Calculations on MgLiFrTe2 in I-4m2 with PET-MAD-S 1.6 (machine-learned potential) yield a mean atomic volume of 34.8 Å³ per atom.
With r2SCAN meta-GGA, we obtain for artroeite (H2PbAlO2F3) a mean atomic volume of 11.0 Å³ per atom. Experimentally, it has a volume of 11.03 Å³/atom (diffraction).
Calculations on CaSrBa4O6 in C2/m with rigid-ion Morse (force field) yield a mean atomic volume of 18.8 Å³ per atom.
Calculations on IrY2Si in Amm2 with r2SCAN meta-GGA yield a mean atomic volume of 22.0 Å³ per atom.